First-principles data

| Formula | Space group | Case | Functional | Volume [Å³/atom] | experimental value |
|---|---|---|---|---|---|
| strontium zinc tungstate | Fm-3m | - | PET-OMat-S (machine-learned potential) | 13.1 | volume = 12.59 Å³/atom (diffraction) |
| GeCSe4 | C2/m | at 6 GPa | PET-OMat-S (machine-learned potential) | 21.2 | - |
| W2SeTe3 | P3m1 | -1.6% biaxial strain in the (0001) plane | SevenNet-l3i5+D3(BJ) (machine-learned potential) | 22.8 | - |
| BaSrZr2O6 | P4/mmm | - | GGA-PBE | 15.0 | - |
| TaMnCoAl | F-43m | - | GGA-PBE | 13.2 | - |
| MnP-type nickel monosilicide | Pnma | at 5 GPa | GGA-PBE | 11.9 | NiSi (Pnma) at ambient pressure: volume = 12.15 Å³/atom (diffraction) |
| In3GaAl2Sb6 | Cm | -1.2% uniaxial strain along [100] | SevenNet-l3i5+D3(BJ) (machine-learned potential) | 31.6 | - |
| Mg2ZnO3 | P-6m2 | -0.5% biaxial strain in the (0001) plane | rigid-ion Morse (force field) | 11.0 | - |
| AgAlSSe | Cc | -0.75% biaxial strain in the (010) plane | GGA-PBE | 23.2 | - |
| TiNbGe2 | Cmmm | at 5 GPa | MACE-MPA-0 (machine-learned potential) | 16.0 | - |
| MgZnNF | P-6m2 | -3% biaxial strain in the (0001) plane | SevenNet-0 (machine-learned potential) | 12.1 | - |
| ordered Si0.75Ge0.25O2 | Cmmm | - | MACE-MPA-0 (machine-learned potential) | 8.5 | - |
| magnesium dihydride | Imma | started as C2/m | GGA-PBE | 17.1 | MgH2 (P42/mnm): volume = 10.27 Å³/atom (diffraction) |
| Nb2CN | P4/mmm | - | PET-OMAD-S (machine-learned potential) | 10.7 | - |
| tungsten mononitride | P63mc | at 8 GPa | CHGNet 0.3.0 (machine-learned potential) | 11.4 | WN (P-6m2) at ambient pressure: volume = 10.23 Å³/atom (diffraction) |
| marcasite ruthenium diphosphide | - | - | PET-MAD-S 1.6 (machine-learned potential) | 14.6 | volume = 14.42 Å³/atom (diffraction) |